WEuC₂ (space group Pnma) by PBE+U => volume 14.7 Å³/atom
ordered Mg₀.₇₅Zn₀.₂₅O (space group Cmmm), [100] axis strained uniaxially by +1.5% by MACE-MPA-0 (machine-learned potential) => volume 9.8 Å³/atom
Zn₂Ca (space group P6₃/mmc) by PET-OMat-S (machine-learned potential) => volume 20.4 Å³/atom
scheelite lanthanum niobate, +2% isotropic strain within the (001) plane by GGA-PBE => volume 14.7 Å³/atom [experimental value: unstrained LaNbO4 (C2/c): volume 13.95 Å³/atom (diffraction)]
ordered ZnS₀.₅Se₀.₅ (space group P3m1), +2% isotropic strain within the (0001) plane by LDA => volume 20.8 Å³/atom
ordered Si₀.₅Ge₀.₂₅Sn₀.₂₅ (space group Pmma) by LDA => volume 23.4 Å³/atom
NbTa₂K₃O₉ (space group P4/mmm) by r2SCAN+D3(BJ)-ATM => volume 12.7 Å³/atom
Al5PAs4 (space group R3m) by GFN1-xTB (tight binding) => volume 21.6 Å³/atom
Sn₅Ge (space group Cm), +2.4% isotropic strain within the (010) plane by GGA-PBEsol => volume 33.6 Å³/atom
ReVS₂Se₂ (space group P3m1) by PBE+D3(BJ) => volume 17.5 Å³/atom
AgTa₄ (space group I4/mmm) by GGA-PBEsol => volume 17.5 Å³/atom
HfSeTe (space group P3m1), under 2 GPa pressure by PBE+D3(BJ) => volume 25.1 Å³/atom
Sn₂Pd₂Eu (space group P4/nmm) by GGA-PBEsol => volume 22.0 Å³/atom
Ba2TiSnO6 (space group Fm-3m) by GGA-PBE => volume 13.9 Å³/atom
ordered Mg₀.₅Zn₀.₅O (space group P3m1), [0001] axis strained uniaxially by -3% by PBE+D3(BJ) => volume 11.8 Å³/atom
GaSc₅LaN₇ (space group Cm) by GGA-PBEsol => volume 12.1 Å³/atom
PtSnZr₂S₈ (space group C2/m), +1.2% isotropic strain within the (100) plane by GFN1-xTB (tight binding) => volume 20.4 Å³/atom
rock-salt zirconium carbide by GGA-PBEsol => volume 12.7 Å³/atom [experimental value: volume 12.98 Å³/atom (298 K, diffraction)]
ordered PbS₀.₅Se₀.₅ (space group R-3m) by GGA-PBE => volume 28.5 Å³/atom
rock-salt titanium nitride (space group Fm-3m), +2.25% isotropic strain within the (001) plane by optB88-vdW => volume 9.9 Å³/atom [experimental value: unstrained TiN (Fm-3m): volume 9.49 Å³/atom (diffraction)]
ZrHfN (space group Cmmm), -3.6% isotropic strain within the (100) plane by GGA-PBE => volume 15.1 Å³/atom
platinum monogermanide (space group Pm-3m) by PET-OMat-S (machine-learned potential) => volume 16.3 Å³/atom [experimental value: PtGe (Pnma): volume 16.14 Å³/atom (diffraction)]
NaNb2O5 (space group Cmmm) by GGA-PBEsol => volume 12.1 Å³/atom
Ga₃InSe₃S (space group P3m1), +2% isotropic strain within the (0001) plane by PET-OMAD-S+D3(BJ) (machine-learned potential) => volume 23.8 Å³/atom